With r²SCANh, we obtain for fluorite-type MgF2 (space group Fm-3m) a calculated bandgap energy of 8.43 eV. In the lab, MgF2 (P42/mnm) shows a band gap of 12.4 eV (reflectance). With evGW0@r²SCAN, we obtain for O2Si (space group #5) ((010) in-plane biaxial strain of -2.4%) a calculated bandgap energy of 9.31 eV. When unstrained O2Si (quartz, P3121) is measured, the band gap is 9.0 eV (approximate).